{"formula": "AgInAlOF5", "sg": "Imma", "xc": "r2SCAN+rVV10, without spin-orbit coupling, over all directions", "me* [m0]": 0.54}
{"formula": "ScZrTe6", "sg": "Pm", "xc": "r2SCAN+D4", "incompressibility [GPa]": 26}
{"formula": "rhombohedral Sr6ScGaB6O18", "sg": "R-3, #148", "xc": "DFT-HSE06", "computed smallest direct gap [eV]": 6.83}
{"formula": "rhombohedral yttrium bismuth telluride YBi3Te6", "sg": "R-3m, #166", "case": "temperature: 300", "xc": "r2SCAN+rVV10", "κL along c at 300 K (r2SCAN-BTE) [W/(m K)]": 0.66}
{"formula": "tetragonal SiS2", "sg": "I41/a, #88", "xc": "DFT-HSE06", "computed band gap Eg [eV]": 4.3}
{"formula": "CaCdFeTaO6", "sg": "R3", "xc": "r2SCAN+U", "magnetic moment [μB/atom]": 0.0}
{"formula": "hexagonal actinium nitride AcN", "sg": "P63mc, #186", "xc": "r2SCAN, of the electrons alone, at long wavelengths", "birefringence": 0.031, "index of refraction": 2.513}
{"formula": "tetragonal yttrium zirconium nitride YZr2N3", "sg": "P4/nmm, #129", "case": "(001) facet", "xc": "DFT-r2SCAN", "E_surf [J/m2]": 1.1}
{"formula": "trigonal calcium lanthanum nitride Ca2LaN2", "sg": "P-3m1, #164", "case": "(01-13) facet", "xc": "r2SCAN+rVV10", "E_surf [J/m2]": 0.7}
{"formula": "BiSbPo", "sg": "P3m1", "xc": "r2SCAN+rVV10", "density ρ [g/cm3]": 8.66, "energy above the convex hull of competing phases [meV atom⁻¹]": 66, "cohesive energy (E_coh) [eV per atom]": 2.62, "total DOS at the Fermi energy [per eV per atom]": 0.055}
{"formula": "orthorhombic strontium lead oxide Sr2PbO4", "sg": "Pbam, #55", "xc": "DFT-HSE06", "computed band gap Eg [eV]": 2.6, "experimental value": "band gap 1.75 eV (orthorhombic Pbam, powder, 300 K, UV-Vis diffuse reflectance)"}
{"formula": "orthorhombic cobalt oxide Co2O3", "sg": "Pbcn, #60", "case": "(100) facet, spin-paired calculation", "xc": "DFT-r2SCAN", "valence band maximum below the vacuum level [eV]": 5.3}